Calculated properties

| Compound | Space group | Case | Theory | Result | measured |
|---|---|---|---|---|---|
| PbGeO$_{3}$ | R$\bar{3}$, #148 | - | r²SCAN+rVV10, harmonic | lowest optical phonon at Γ (negative if imaginary) by r2SCAN 89 cm⁻¹; highest phonon at Γ without the LO shift by r2SCAN 725 cm⁻¹; lowest phonon among the waves that double the cell (negative if imaginary) by r2SCAN 26 cm⁻¹; most imaginary phonon (negative, or 0 if there is none) by r2SCAN 0 cm⁻¹; top of the phonon spectrum by r2SCAN 730 cm⁻¹; mean phonon frequency by r2SCAN 361 cm⁻¹ | - |
| CsBr$_{2}$F | P4/mmm, #123 | - | r²SCAN+rVV10, harmonic | lowest optical phonon at Γ (negative if imaginary) by r2SCAN -29 cm⁻¹; highest phonon at Γ without the LO shift by r2SCAN 278 cm⁻¹; lowest phonon among the waves that double the cell (negative if imaginary) by r2SCAN -31 cm⁻¹; most imaginary phonon (negative, or 0 if there is none) by r2SCAN -31 cm⁻¹; top of the phonon spectrum by r2SCAN 323 cm⁻¹ | - |
| Cs$_{2}$SrBr$_{2}$Cl$_{2}$ | I4/mmm, #139 | - | r²SCAN+rVV10, harmonic | lowest optical phonon at Γ (negative if imaginary) by r2SCAN 34 cm⁻¹; highest phonon at Γ without the LO shift by r2SCAN 271 cm⁻¹; lowest phonon among the waves that double the cell (negative if imaginary) by r2SCAN 12 cm⁻¹; most imaginary phonon (negative, or 0 if there is none) by r2SCAN 0 cm⁻¹; top of the phonon spectrum by r2SCAN 290 cm⁻¹; mean phonon frequency by r2SCAN 87 cm⁻¹ | - |
| zavaritskite (BiOF) | - | - | r²SCAN+rVV10, harmonic | lowest optical phonon at Γ (negative if imaginary) by r2SCAN 45 cm⁻¹; highest phonon at Γ without the LO shift by r2SCAN 541 cm⁻¹; lowest phonon among the waves that double the cell (negative if imaginary) by r2SCAN -34 cm⁻¹; most imaginary phonon (negative, or 0 if there is none) by r2SCAN -34 cm⁻¹; top of the phonon spectrum by r2SCAN 591 cm⁻¹ | - |
| CdB$_{2}$O$_{4}$ | Aea2, #41 | - | r²SCAN, harmonic | lowest optical phonon at Γ (negative if imaginary) by r2SCAN 54 cm⁻¹; highest phonon at Γ without the LO shift by r2SCAN 1578 cm⁻¹; lowest phonon among the waves that double the cell (negative if imaginary) by r2SCAN -30 cm⁻¹; most imaginary phonon (negative, or 0 if there is none) by r2SCAN -30 cm⁻¹; top of the phonon spectrum by r2SCAN 1578 cm⁻¹ | - |
| Tl2HgO2 | C2/m | - | r²SCAN+rVV10, harmonic | lowest optical phonon at Γ (negative if imaginary) by r2SCAN 46 cm⁻¹; highest phonon at Γ without the LO shift by r2SCAN 578 cm⁻¹; lowest phonon among the waves that double the cell (negative if imaginary) by r2SCAN 20 cm⁻¹; most imaginary phonon (negative, or 0 if there is none) by r2SCAN 0 cm⁻¹; top of the phonon spectrum by r2SCAN 643 cm⁻¹; mean phonon frequency by r2SCAN 187 cm⁻¹ | - |
| Lu$_{2}$TeO$_{6}$ | P2$_{1}$2$_{1}$2, #18 | - | r²SCAN+rVV10, harmonic | lowest optical phonon at Γ (negative if imaginary) by r2SCAN 54 cm⁻¹; highest phonon at Γ without the LO shift by r2SCAN 744 cm⁻¹; lowest phonon among the waves that double the cell (negative if imaginary) by r2SCAN 27 cm⁻¹; most imaginary phonon (negative, or 0 if there is none) by r2SCAN 0 cm⁻¹; top of the phonon spectrum by r2SCAN 757 cm⁻¹; mean phonon frequency by r2SCAN 364 cm⁻¹ | - |
| BiHfTaS$_{6}$ | R3, #146 | - | r²SCAN+rVV10, harmonic | lowest optical phonon at Γ (negative if imaginary) by r2SCAN 29 cm⁻¹; highest phonon at Γ without the LO shift by r2SCAN 361 cm⁻¹; lowest phonon among the waves that double the cell (negative if imaginary) by r2SCAN 24 cm⁻¹; most imaginary phonon (negative, or 0 if there is none) by r2SCAN 0 cm⁻¹; top of the phonon spectrum by r2SCAN 362 cm⁻¹; mean phonon frequency by r2SCAN 197 cm⁻¹ | - |
| RhIrAl$_{2}$ | Fm$\bar{3}$m, #225 | - | r²SCAN, harmonic | lowest optical phonon at Γ (negative if imaginary) by r2SCAN 189 cm⁻¹; highest phonon at Γ without the LO shift by r2SCAN 342 cm⁻¹; lowest phonon among the waves that double the cell (negative if imaginary) by r2SCAN 118 cm⁻¹; most imaginary phonon (negative, or 0 if there is none) by r2SCAN 0 cm⁻¹; top of the phonon spectrum by r2SCAN 420 cm⁻¹; mean phonon frequency by r2SCAN 234 cm⁻¹ | - |
| Mg$_{5}$N$_{2}$TeCl$_{2}$ | I4/mmm, #139 | - | r²SCAN+rVV10, harmonic | lowest optical phonon at Γ (negative if imaginary) by r2SCAN 95 cm⁻¹; highest phonon at Γ without the LO shift by r2SCAN 546 cm⁻¹; lowest phonon among the waves that double the cell (negative if imaginary) by r2SCAN 28 cm⁻¹; most imaginary phonon (negative, or 0 if there is none) by r2SCAN 0 cm⁻¹; top of the phonon spectrum by r2SCAN 627 cm⁻¹; mean phonon frequency by r2SCAN 270 cm⁻¹ | - |
| Zr2TiO3S3 | P31m | - | r²SCAN+D4, harmonic | lowest optical phonon at Γ (negative if imaginary) by r2SCAN 83 cm⁻¹; highest phonon at Γ without the LO shift by r2SCAN 500 cm⁻¹; lowest phonon among the waves that double the cell (negative if imaginary) by r2SCAN 33 cm⁻¹; most imaginary phonon (negative, or 0 if there is none) by r2SCAN 0 cm⁻¹; top of the phonon spectrum by r2SCAN 551 cm⁻¹; mean phonon frequency by r2SCAN 296 cm⁻¹ | - |
| Cs3Li2Cl5 | P-4m2 | - | r²SCAN+rVV10, harmonic | lowest optical phonon at Γ (negative if imaginary) by r2SCAN 18 cm⁻¹; highest phonon at Γ without the LO shift by r2SCAN 404 cm⁻¹; lowest phonon among the waves that double the cell (negative if imaginary) by r2SCAN 9 cm⁻¹; most imaginary phonon (negative, or 0 if there is none) by r2SCAN 0 cm⁻¹; top of the phonon spectrum by r2SCAN 419 cm⁻¹; mean phonon frequency by r2SCAN 146 cm⁻¹ | - |
| Ba3TiO5 | I4/mcm | - | r²SCAN, harmonic | lowest optical phonon at Γ (negative if imaginary) by r2SCAN -63 cm⁻¹; highest phonon at Γ without the LO shift by r2SCAN 771 cm⁻¹; lowest phonon among the waves that double the cell (negative if imaginary) by r2SCAN -95 cm⁻¹; most imaginary phonon (negative, or 0 if there is none) by r2SCAN -95 cm⁻¹; top of the phonon spectrum by r2SCAN 799 cm⁻¹ | - |
| Cs$_{2}$PdBr$_{4}$ | P4/mmm, #123 | - | r²SCAN+rVV10, harmonic | lowest optical phonon at Γ (negative if imaginary) by r2SCAN 55 cm⁻¹; highest phonon at Γ without the LO shift by r2SCAN 242 cm⁻¹; lowest phonon among the waves that double the cell (negative if imaginary) by r2SCAN 9 cm⁻¹; most imaginary phonon (negative, or 0 if there is none) by r2SCAN 0 cm⁻¹; top of the phonon spectrum by r2SCAN 247 cm⁻¹; mean phonon frequency by r2SCAN 96 cm⁻¹ | - |
| cubic K2PtBr6 | Fm-3m | - | r²SCAN+rVV10, harmonic | lowest optical phonon at Γ (negative if imaginary) by r2SCAN -27 cm⁻¹; highest phonon at Γ without the LO shift by r2SCAN 239 cm⁻¹; lowest phonon among the waves that double the cell (negative if imaginary) by r2SCAN -26 cm⁻¹; most imaginary phonon (negative, or 0 if there is none) by r2SCAN -27 cm⁻¹; top of the phonon spectrum by r2SCAN 245 cm⁻¹ | highest zone-centre phonon = 251 cm⁻¹ (cubic, powder, infrared and INS) |
| Sr$_{2}$HgF$_{6}$ | P$\bar{6}$2m, #189 | - | r²SCAN, harmonic | lowest optical phonon at Γ (negative if imaginary) by r2SCAN 86 cm⁻¹; highest phonon at Γ without the LO shift by r2SCAN 403 cm⁻¹; lowest phonon among the waves that double the cell (negative if imaginary) by r2SCAN 42 cm⁻¹; most imaginary phonon (negative, or 0 if there is none) by r2SCAN 0 cm⁻¹; top of the phonon spectrum by r2SCAN 414 cm⁻¹; mean phonon frequency by r2SCAN 204 cm⁻¹ | - |
| SrPbF$_{4}$ | P4/mmm, #123 | - | r²SCAN+rVV10, harmonic | lowest optical phonon at Γ (negative if imaginary) by r2SCAN 83 cm⁻¹; highest phonon at Γ without the LO shift by r2SCAN 349 cm⁻¹; lowest phonon among the waves that double the cell (negative if imaginary) by r2SCAN 49 cm⁻¹; most imaginary phonon (negative, or 0 if there is none) by r2SCAN 0 cm⁻¹; top of the phonon spectrum by r2SCAN 367 cm⁻¹; mean phonon frequency by r2SCAN 190 cm⁻¹ | - |
| Bi$_{2}$AcO$_{4}$Cl | P4/mmm, #123 | - | r²SCAN+rVV10, harmonic | lowest optical phonon at Γ (negative if imaginary) by r2SCAN 50 cm⁻¹; highest phonon at Γ without the LO shift by r2SCAN 510 cm⁻¹; lowest phonon among the waves that double the cell (negative if imaginary) by r2SCAN 14 cm⁻¹; most imaginary phonon (negative, or 0 if there is none) by r2SCAN 0 cm⁻¹; top of the phonon spectrum by r2SCAN 538 cm⁻¹; mean phonon frequency by r2SCAN 236 cm⁻¹ | - |
| BaSrScNbO$_{6}$ | F$\bar{4}$3m, #216 | - | r²SCAN, harmonic | lowest optical phonon at Γ (negative if imaginary) by r2SCAN -96 cm⁻¹; highest phonon at Γ without the LO shift by r2SCAN 825 cm⁻¹; lowest phonon among the waves that double the cell (negative if imaginary) by r2SCAN -59 cm⁻¹; most imaginary phonon (negative, or 0 if there is none) by r2SCAN -96 cm⁻¹; top of the phonon spectrum by r2SCAN 825 cm⁻¹ | - |
| GeH$_{4}$ | Imm2, #44 | - | r²SCAN+D4, harmonic | lowest optical phonon at Γ (negative if imaginary) by r2SCAN -926 cm⁻¹; highest phonon at Γ without the LO shift by r2SCAN 2164 cm⁻¹; lowest phonon among the waves that double the cell (negative if imaginary) by r2SCAN -918 cm⁻¹; most imaginary phonon (negative, or 0 if there is none) by r2SCAN -926 cm⁻¹; top of the phonon spectrum by r2SCAN 2191 cm⁻¹ | - |
| NaTm$_{2}$AgTe$_{4}$ | C2/m, #12 | element: Ag | r²SCAN, harmonic | lowest optical phonon at Γ (negative if imaginary) by r2SCAN 20 cm⁻¹; highest phonon at Γ without the LO shift by r2SCAN 161 cm⁻¹; lowest phonon among the waves that double the cell (negative if imaginary) by r2SCAN 9 cm⁻¹; most imaginary phonon (negative, or 0 if there is none) by r2SCAN 0 cm⁻¹; top of the phonon spectrum by r2SCAN 174 cm⁻¹; mean phonon frequency by r2SCAN 91 cm⁻¹ | - |
| YPtGe | P$\bar{6}$m2, #187 | - | r²SCAN, harmonic | lowest optical phonon at Γ (negative if imaginary) by r2SCAN 62 cm⁻¹; highest phonon at Γ without the LO shift by r2SCAN 211 cm⁻¹; lowest phonon among the waves that double the cell (negative if imaginary) by r2SCAN -52 cm⁻¹; most imaginary phonon (negative, or 0 if there is none) by r2SCAN -52 cm⁻¹; top of the phonon spectrum by r2SCAN 245 cm⁻¹ | - |
| cubic perovskite RbTaO$_{3}$ | - | - | r²SCAN, harmonic | lowest optical phonon at Γ (negative if imaginary) by r2SCAN -135 cm⁻¹; highest phonon at Γ without the LO shift by r2SCAN 487 cm⁻¹; lowest phonon among the waves that double the cell (negative if imaginary) by r2SCAN -79 cm⁻¹; most imaginary phonon (negative, or 0 if there is none) by r2SCAN -135 cm⁻¹; top of the phonon spectrum by r2SCAN 876 cm⁻¹ | - |
| La$_{3}$AlO | Pm$\bar{3}$m, #221 | - | r²SCAN, harmonic | lowest optical phonon at Γ (negative if imaginary) by r2SCAN 90 cm⁻¹; highest phonon at Γ without the LO shift by r2SCAN 351 cm⁻¹; lowest phonon among the waves that double the cell (negative if imaginary) by r2SCAN 46 cm⁻¹; most imaginary phonon (negative, or 0 if there is none) by r2SCAN 0 cm⁻¹; top of the phonon spectrum by r2SCAN 372 cm⁻¹; mean phonon frequency by r2SCAN 158 cm⁻¹ | - |